Calculated properties

[PBEsol+SOC] hexagonal UCoSn [P-62m]: magnetic moment = 0.54 μB/atom [experimental value: saturation moment per atom 0.4033 μB]
[PBEsol] tetragonal MnFe3Co [I4mm]: D(E) averaged from about 0.4 eV below to about 0.4 eV above E_F = 1.018 states/eV per atom, spin polarization P close to the Fermi level = 13.21 %, max. atomic spin moment m_s = 2.610 μ_B
[PBEsol] monoclinic YAg4Al8 [C2/m]: D(E) averaged from about 0.4 eV below to about 0.4 eV above E_F = 0.301 states/eV per atom
[rev-vdW-DF2] orthorhombic Y6Rh5Ga [Immm] (remark: doubtful: it includes the strain energy of another functional's geometry): ΔH_f = -0.80 eV/atom
[r2SCAN] trigonal silver aluminum sulfide (AgAlS2) [P3m1], Cr substituting for Ag, on 1 of 9 sublattice sites: lattice constant a = 3.514 angstrom, unit-cell parameter c = 6.842 angstrom, mean distance between the dopant and its 4 nearest neighbours = 2.552 angstrom, volume change per atom = -0.319 %
[PBEsol] brownmillerite-type Sr2In2O5, Ti substituting for In (6-fold site), on 1 of 8 sublattice sites: substitution energy E_sub = -4.32 eV
[vdW-DF2] orthorhombic Ag11CuSn3Sb [Pmm2], neutral Sb antisite on the Ag site (site 5 of 6), relative to the pure elements, supercell of 32 atoms (remark: doubtful: it includes the strain energy of another functional's geometry): E_form = 1.96 eV
[r2SCAN] tetragonal Ba4In2O(001) slab [I41/amd], 7.6 Å thick: surface energy = 0.46 J m⁻²
[r2SCAN] B20 PtAl: D(E) averaged from about 0.4 eV below to about 0.4 eV above E_F = 0.221 states/eV per atom
[r2SCAN] monoclinic AgBi2S3F [P21/m], As substituting for S (6-fold site), on 1 of 12 sublattice sites: lattice constant a = 7.394 angstrom, unit cell dimension b = 3.963 angstrom, unit-cell parameter c = 11.02 angstrom, mean distance between the dopant and its 6 nearest neighbours = 2.816 angstrom, volume change per atom = 0.878 %
[r2SCAN] hexagonal W3Se2Te4 [P-6m2], P substituting for Te (site 1 of 2), on 1 of 16 sublattice sites (remark: doubtful: the moment doesn't fit the electron count, so bands are partly filled on this k-mesh): net spin magnetisation per cell = 0.625 μ_B, max. atomic spin moment m_s = 0.091 μ_B
[r2SCAN] chalcopyrite copper aluminum disulfide, Pb substituting for Al, on 1 of 8 sublattice sites: lattice constant a = 5.339 angstrom, unit-cell parameter c = 10.67 angstrom, mean distance between the dopant and its 4 nearest neighbours = 2.650 angstrom, volume change per atom = 3.522 %
[HSE06] trigonal TiMn2O6(10-10) slab [P-31m], 12.4 Å thick (remark: not the ground state): E_vac − E_VBM = 6.69 eV
[HSE06] hexagonal Ca2Cu3Al [P63/mmc]: mean atomic volume = 18.9 Å³/atom
[PBEsol] tetragonal LaTiGe(100) slab [P4/nmm], 8.2 Å thick: mean distance to the closest neighbouring atom = 2.758 angstrom, slab thickness d between the centres of the outermost atoms = 6.490 angstrom, shortest interatomic contact = 2.583 angstrom
[r2SCAN] Mn5ZnGa2 [I4/mmm], (100) surface, 5.6 Å film: D(E) averaged from about 0.2 eV below to about 0.2 eV above E_F = 0.624 states/eV per atom, spin polarization P close to the Fermi level = -32.24 %, max. atomic spin moment m_s = 4.097 μ_B
[HSEsol] cubic SiN2(001) slab [Pa-3], 4.4 Å thick: conduction band minimum below the vacuum level = 2.21 eV
[PET-OMat-S (machine-learned potential)] cubic Ca6Mg2N [Fm-3m]: B_0 = 26 GPa
[PBEsol] Th2Zn17-type Y2Co17, Pd substituting for Co (14-fold site), on 1 of 34 sublattice sites: D(E) averaged from about 0.4 eV below to about 0.4 eV above E_F = 1.148 states/eV per atom, spin polarization P close to the Fermi level = -63.69 %, net spin magnetisation per cell = 49.12 μ_B, max. atomic spin moment m_s = 1.690 μ_B
[HSE06] monoclinic V2TaNb2C5(100) slab [C2/m], 13.3 Å thick: D(E) averaged from about 0.2 eV below to about 0.2 eV above E_F = 0.230 states/eV per atom
[HSEsol] orthorhombic Ti3AlO(110) slab [Cmcm], 8.7 Å thick: D(E) averaged from about 0.2 eV below to about 0.2 eV above E_F = 0.574 states/eV per atom
[r2SCAN] rhombohedral Nb3Mo3CoCu [R3]: D(E) averaged from about 0.4 eV below to about 0.4 eV above E_F = 0.907 states/eV per atom, spin polarization P close to the Fermi level = 12.96 %, max. atomic spin moment m_s = 1.532 μ_B
[HSE03] rhombohedral HfZr2NbN4(11-20) slab [R3m], 6.4 Å thick (remark: doubtful: it includes the strain energy of another functional's geometry): surface energy = 2.72 J m⁻²
[r2SCAN] rhombohedral Cr3Fe [R-3m]: B_0 = 234 GPa